Computed values

PET-OMat-S (machine-learned potential) run on TaVCo2 (P4/mmm) finished: stiffness matrix element C44 = 82.51 GPa, ν_H = 0.343, polycrystalline P-wave velocity = 5.015 km s⁻¹, transverse elastic wave velocity in the polycrystal = 2.454 km s⁻¹, Θ_D (elastic) = 348.3 K
SevenNet-0 (machine-learned potential) run on L10 PdPt (P4/mmm) finished: stiffness matrix element C44 = 69.96 GPa, ν_H = 0.384, polycrystalline P-wave velocity = 3.913 km s⁻¹, transverse elastic wave velocity in the polycrystal = 1.697 km s⁻¹, Θ_D (elastic) = 228.6 K
PET-OMat-S (machine-learned potential) run on ordered AlP0.25As0.75 (P3m1) finished: stiffness matrix element C44 = 35.00 GPa, ν_H = 0.249, estimated Vickers hardness (empirical correlation) = 6.250 GPa, polycrystalline P-wave velocity = 6.121 km s⁻¹, transverse elastic wave velocity in the polycrystal = 3.539 km s⁻¹, Θ_D (elastic) = 412.2 K
PET-OMAD-S (machine-learned potential) run on ordered SnS0.75Te0.25 (R-3m) finished: stiffness matrix element C44 = 44.64 GPa, ν_H = 0.308, polycrystalline P-wave velocity = 3.836 km s⁻¹, transverse elastic wave velocity in the polycrystal = 2.021 km s⁻¹, Θ_D (elastic) = 229.1 K
MACE-MPA-0 (machine-learned potential) run on KBiHf2O6 (P4/mmm) finished: stiffness matrix element C44 = 39.80 GPa, ν_H = 0.328, polycrystalline P-wave velocity = 5.532 km s⁻¹, transverse elastic wave velocity in the polycrystal = 2.796 km s⁻¹, Θ_D (elastic) = 386.6 K
Stillinger-Weber (force field) run on ordered CdS0.2Se0.8 (R3m) finished: stiffness matrix element C44 = 30.58 GPa, ν_H = 0.250, polycrystalline P-wave velocity = 4.213 km s⁻¹, transverse elastic wave velocity in the polycrystal = 2.432 km s⁻¹, Θ_D (elastic) = 267.7 K
MACE-MPA-0 (machine-learned potential) run on Sn2GeSiO8 (I-4) finished: stiffness matrix element C44 = 27.35 GPa, ν_H = 0.382, polycrystalline P-wave velocity = 6.431 km s⁻¹, transverse elastic wave velocity in the polycrystal = 2.807 km s⁻¹, Θ_D (elastic) = 432.2 K
DFT-PBEsol run on wurtzite InN (P63mc) (remark: doubtful) finished: stiffness matrix element C44 = 46.91 GPa, ν_H = 0.329, estimated Vickers hardness (empirical correlation) = 7.947 GPa, polycrystalline P-wave velocity = 5.450 km s⁻¹, transverse elastic wave velocity in the polycrystal = 2.752 km s⁻¹, Θ_D (elastic) = 369.3 K [measured: nanoindentation hardness 8.8 GPa (295 K, nanoindentation on the basal faces), Debye temperature 660 K (calorimetric, fit over narrow temperature range, heat capacity Debye fit); InN (P63mc): C44 55 GPa (film, grazing-incidence inelastic x-ray scattering)]
SevenNet-l3i5+D3(BJ) (machine-learned potential) run on Sb2Te3 (R-3m) finished: stiffness matrix element C44 = 26.03 GPa
MACE-MPA-0 (machine-learned potential) run on ordered Zn0.5Hg0.5S (P3m1) finished: stiffness matrix element C44 = 18.42 GPa
RPBE run on PtSi (Pm-3m), keeping the CoSi lattice finished: stiffness matrix element C44 = 213.8 GPa, ν_H = 0.447
PET-OMat-S (machine-learned potential) run on ZnSiN2 (R3m) finished: stiffness matrix element C44 = 77.27 GPa, ν_H = 0.263, polycrystalline P-wave velocity = 7.766 km s⁻¹, transverse elastic wave velocity in the polycrystal = 4.407 km s⁻¹, Θ_D (elastic) = 660.8 K
PW91 run on CdHgSTe (P3m1) (remark: doubtful) finished: stiffness matrix element C44 = 9.66 GPa, ν_H = 0.384, polycrystalline P-wave velocity = 3.113 km s⁻¹, transverse elastic wave velocity in the polycrystal = 1.350 km s⁻¹, Θ_D (elastic) = 143.9 K
MACE-MPA-0 (machine-learned potential) run on Cu2ScAlO4 (P-3m1) finished: stiffness matrix element C44 = 25.59 GPa
PET-OMat-S (machine-learned potential) run on MnFeCo3Pd3 (P4mm) finished: stiffness matrix element C44 = 99.16 GPa, ν_H = 0.305, polycrystalline P-wave velocity = 4.849 km s⁻¹, transverse elastic wave velocity in the polycrystal = 2.569 km s⁻¹, Θ_D (elastic) = 362.9 K
PET-OMat-S (machine-learned potential) run on Ni6SiGe2 (P-6) finished: stiffness matrix element C44 = 92.49 GPa
MACE-MPA-0+D3(BJ) (machine-learned potential) run on Cd3Mg3SSe5 (P3m1) finished: stiffness matrix element C44 = 11.94 GPa, ν_H = 0.369, polycrystalline P-wave velocity = 3.892 km s⁻¹, transverse elastic wave velocity in the polycrystal = 1.775 km s⁻¹, Θ_D (elastic) = 198.8 K
AM05 run on In2GaAlSb4 (P-42m) finished: stiffness matrix element C44 = 30.44 GPa, ν_H = 0.252, estimated Vickers hardness (empirical correlation) = 3.633 GPa, polycrystalline P-wave velocity = 3.724 km s⁻¹, transverse elastic wave velocity in the polycrystal = 2.145 km s⁻¹, Θ_D (elastic) = 222.7 K
DFT-r2SCAN run on α-MnS (Fm-3m) (remark: not the ground state) finished: stiffness matrix element C44 = 45.10 GPa, maximum local spin moment = 4.397 Bohr magnetons, ν_H = 0.262, polycrystalline P-wave velocity = 5.770 km s⁻¹, transverse elastic wave velocity in the polycrystal = 3.278 km s⁻¹, Θ_D (elastic) = 415.2 K [measured: C44 52 GPa (NaCl structure), ordered moment 5 μB (α, for Mn, low temperature, neutron diffraction), Debye temperature 420 K (NaCl type, from elastic constants)]
GFN1-xTB (tight binding) run on Ga3Al2PAs4 (R3m) finished: stiffness matrix element C44 = 27.22 GPa
PET-OMat-S (machine-learned potential) run on Ca2TiCrO6 (P4/mmm) finished: stiffness matrix element C44 = 94.31 GPa, ν_H = 0.323, polycrystalline P-wave velocity = 8.118 km s⁻¹, transverse elastic wave velocity in the polycrystal = 4.152 km s⁻¹, Θ_D (elastic) = 615.4 K
DFT-r2SCAN run on body-centered cubic W finished: stiffness matrix element C44 = 146.5 GPa, ν_H = 0.294, polycrystalline P-wave velocity = 5.287 km s⁻¹, transverse elastic wave velocity in the polycrystal = 2.856 km s⁻¹, Θ_D (elastic) = 378.9 K [measured: C44 151.4 GPa (cubic, single crystal, 293 K), Poisson's ratio 0.28 (wire), longitudinal speed of sound 5320 m/s (bcc), transverse speed of sound 2.88 km/s, Debye temperature 310 K (bcc, 298 K)]
MACE-MPA-0 (machine-learned potential) run on La2BiFeO6 (R-3) finished: stiffness matrix element C44 = 23.82 GPa, ν_H = 0.339, polycrystalline P-wave velocity = 4.406 km s⁻¹, transverse elastic wave velocity in the polycrystal = 2.177 km s⁻¹, Θ_D (elastic) = 296.0 K
PET-OMat-S (machine-learned potential) run on MnIrGa2 (P4/mmm) finished: stiffness matrix element C44 = 56.55 GPa, ν_H = 0.327, polycrystalline P-wave velocity = 4.163 km s⁻¹, transverse elastic wave velocity in the polycrystal = 2.110 km s⁻¹, Θ_D (elastic) = 291.5 K
PET-MAD-S 1.6 (machine-learned potential) run on Nb4CS3 (P3m1) finished: stiffness matrix element C44 = 116.7 GPa, ν_H = 0.286, polycrystalline P-wave velocity = 6.672 km s⁻¹, transverse elastic wave velocity in the polycrystal = 3.655 km s⁻¹, Θ_D (elastic) = 494.2 K
PET-OMat-S (machine-learned potential) run on ZrW3O8 (P-4m2) (remark: doubtful: it relaxed to a cell whose proportions differ from the given one's by over 8%) finished: stiffness matrix element C44 = 22.76 GPa, ν_H = 0.377, polycrystalline P-wave velocity = 5.487 km s⁻¹, transverse elastic wave velocity in the polycrystal = 2.439 km s⁻¹, Θ_D (elastic) = 340.1 K
PET-OMAD-S (machine-learned potential) run on Be2ZnCd3SSe5 (P3m1) finished: stiffness matrix element C44 = 19.43 GPa, ν_H = 0.332, polycrystalline P-wave velocity = 4.169 km s⁻¹, transverse elastic wave velocity in the polycrystal = 2.092 km s⁻¹, Θ_D (elastic) = 246.9 K
DFT-r2SCAN run on B2 MgLa finished: stiffness matrix element C44 = 37.51 GPa, ν_H = 0.244, polycrystalline P-wave velocity = 3.829 km s⁻¹, transverse elastic wave velocity in the polycrystal = 2.228 km s⁻¹, Θ_D (elastic) = 233.4 K
DFT-r2SCAN run on rock-salt ZrN (Fm-3m) finished: stiffness matrix element C44 = 124.0 GPa, ν_H = 0.253, polycrystalline P-wave velocity = 8.076 km s⁻¹, transverse elastic wave velocity in the polycrystal = 4.646 km s⁻¹, Θ_D (elastic) = 669.7 K [measured: C44 138 GPa (rock salt), Poisson's ratio 0.25, Debye temperature 515 K (B1, calorimetric, computed per mole of metal atoms only, low-temperature specific heat)]
MACE-MPA-0 (machine-learned potential) run on ScY2InO6 (R3) finished: stiffness matrix element C44 = 63.58 GPa, ν_H = 0.309, polycrystalline P-wave velocity = 6.576 km s⁻¹, transverse elastic wave velocity in the polycrystal = 3.454 km s⁻¹, Θ_D (elastic) = 480.8 K
MACE-MPA-0 (machine-learned potential) run on Nb5C2N3 (R-3m) finished: stiffness matrix element C44 = 81.62 GPa, ν_H = 0.388, polycrystalline P-wave velocity = 7.112 km s⁻¹, transverse elastic wave velocity in the polycrystal = 3.044 km s⁻¹, Θ_D (elastic) = 458.1 K
PET-MAD-S 1.6 (machine-learned potential) run on TaWAl6 (P4/mmm) finished: stiffness matrix element C44 = 96.00 GPa, ν_H = 0.231, polycrystalline P-wave velocity = 5.976 km s⁻¹, transverse elastic wave velocity in the polycrystal = 3.534 km s⁻¹, Θ_D (elastic) = 470.5 K